Calculated properties

Task: estimate the rev-vdW-DF2 result for BN (boron nitride) [P-6m2, no. 187] (-2.4% (0001) biaxial strain).
Answer: calculated VBM–CBM gap 4.42 eV
In experiments on unstrained BN (P-6m2), the optical gap is 6.04 eV (deep-UV cryogenic micro-photoluminescence of the exciton).

Task: estimate the DFT-LDA result for TiMoCN [P3m1, no. 156] (uniaxial strain ε = +1% along [1-100]).
Answer: calculated VBM–CBM gap 0.00 eV

Q: What does DFT (PBEsol) give for Ba2HfZrO6 [Fm-3m, no. 225] (ε_biax = -3% in the (001) plane, all other strains zero)?
A: The calculated VBM–CBM gap is 3.30 eV.

Task: estimate the revPBE+D3(BJ) result for CdZnSeTe [R3m, no. 160] (+1.6% (0001) biaxial strain).
Answer: calculated VBM–CBM gap 0.88 eV

Q: What does DFT (r2SCAN) give for Sc2Cd3SnO8 [Cm, no. 8] (uniaxial [001] strain of +3%, laterally clamped)?
A: The calculated VBM–CBM gap is 1.44 eV.

Task: estimate the HSE06@PBE result for In2ClI [Amm2, no. 38].
Answer: calculated VBM–CBM gap 1.49 eV

Q: What does hybrid DFT (HSE06) give for Cu2InAlO4 [P-3m1, no. 164]?
A: The calculated VBM–CBM gap is 2.06 eV.

Task: estimate the r2SCAN+D3(BJ) result for SiO2 (silica) [P6222, no. 180].
Answer: calculated VBM–CBM gap 6.31 eV
As measured, SiO2 (phase not stated) has a band gap of 9.0 eV (300 K).

Q: What does DFT (PBE) give for Y2GaIn2As [Amm2]?
A: The calculated VBM–CBM gap is 0.00 eV.

Task: estimate the PBE+D3(BJ) result for InGaAl2O6 [Cm, no. 8] (+4.5% (100) biaxial strain).
Answer: calculated VBM–CBM gap 2.47 eV

Task: estimate the DFT-LDA result for ZrNi4Zn [F-43m, no. 216].
Answer: calculated VBM–CBM gap 0.00 eV

Q: What does DFT (PBEsol) give for wurtzite ZnS [P63mc] (+2.25% uniaxial strain along [0001], other dimensions held)?
A: The calculated VBM–CBM gap is 1.98 eV.
When unstrained ZnS (2H, P63mc) is measured, the band gap is 3.91 eV (2 K, gap at Gamma).

Task: estimate the PBE0@PBE result for BaSnO2 [R3m, no. 160].
Answer: calculated VBM–CBM gap 3.30 eV

Q: What does DFT-LDA give for Si2GeN4 [P21/m, no. 11]?
A: The calculated VBM–CBM gap is 3.73 eV.

Q: What does PBE+D3(BJ) give for KCu3O2 [R-3m, no. 166] (under 2.5 GPa pressure)?
A: The calculated VBM–CBM gap is 1.24 eV.

Task: estimate the DFT (PBE) result for CrWN2 [P-3m1, no. 164] (uniaxial strain ε = -2% along [0001]) (remark: doubtful).
Answer: calculated VBM–CBM gap 0.00 eV

Task: estimate the GLLB-SC result for Zn3SSe2 [Cmc21, no. 36] (-4.5% (100) biaxial strain).
Answer: calculated VBM–CBM gap 2.92 eV

Q: What does DFT-LDA give for Al2SeS [P-6m2]?
A: The calculated VBM–CBM gap is 1.10 eV.

Q: What does DFT (r2SCAN) give for K4BiPCl12 [R-3m, no. 166]?
A: The calculated VBM–CBM gap is 0.93 eV.

Task: estimate the hybrid DFT (HSE06) result for ilmenite-type manganese metastannate [R-3, no. 148].
Answer: calculated VBM–CBM gap 2.39 eV

Task: estimate the B3LYP result for CsSnIBr2 perovskite [P4/mmm, no. 123] (uniaxial strain ε = -2% along [110]).
Answer: calculated VBM–CBM gap 1.46 eV
Measurements on unstrained CsSnIBr2 (phase not stated) find an optical gap of 1.65 eV (Tauc plot).

Q: What does HSE06@PBE give for Ba2Bi2O5 [P21/c, no. 14] (+2.4% (001) biaxial strain)?
A: The calculated VBM–CBM gap is 2.87 eV.

Q: What does PBE+rVV10L give for TaMo3S5Se3 [Pm] (+1.5% uniaxial strain along [001])?
A: The calculated VBM–CBM gap is 0.00 eV.

Q: What does DFT (PBE) give for SbAl5P3As3 [Cm]?
A: The calculated VBM–CBM gap is 0.39 eV.